First-principles data

| Compound | Space group | Functional | Result | experiment |
|---|---|---|---|---|
| tetragonal InNa2Te4Tl | No. 82 | HSE06 | computed E_g^dir 1.64 eV; density ρ 4.60 g/cc; ΔE vs. competing phases 24 meV per atom | - |
| orthorhombic N8Na4Si5 | No. 18 | r2SCAN | computed E_g^dir 4.32 eV | - |
| trigonal GeNa2P2Se6 | No. 149 | r2SCAN+rVV10 | computed E_g^dir 1.51 eV | - |
| cubic Cs2Se4W | No. 227 | HSE06 | computed E_g^dir 3.09 eV | - |
| orthorhombic GePb2Se4 | No. 40 | HSEsol | computed E_g^dir 1.83 eV; computed E_g (with SOC) 1.20 eV; density ρ 6.95 g/cc; ΔE vs. competing phases 17 meV per atom | GePb2Se4 (I-43d): band gap 1.42 eV (optical); GePb2Se4 (α, monoclinic): band gap 1.42 eV; GePb2Se4 (α, monoclinic, P21/c): density 6.74 g/cm³ (calculated from X-ray cell) |
| trigonal MnNiS2 | No. 156 | HSE06 | computed E_g^dir 1.39 eV | - |
| Au2SnF8 | P-1 | HSE06 | computed E_g^dir 3.14 eV; computed E_g (with SOC) 3.03 eV | - |
| orthorhombic BaHg2O4Sr | No. 58 | HSE06 | computed E_g^dir 3.97 eV | - |
| cubic sodium orthovanadate | No. 218 | r2SCAN | computed E_g^dir 4.16 eV | - |
| tetragonal O5Pb2TiZn | No. 99 | HSE06 | computed E_g^dir 2.09 eV | - |
| Cs2TlF5 | C2/m | HSE06 | computed E_g^dir 5.27 eV | - |
| monoclinic barium orthoborate | No. 15 | PBEsol | computed E_g^dir 4.10 eV | - |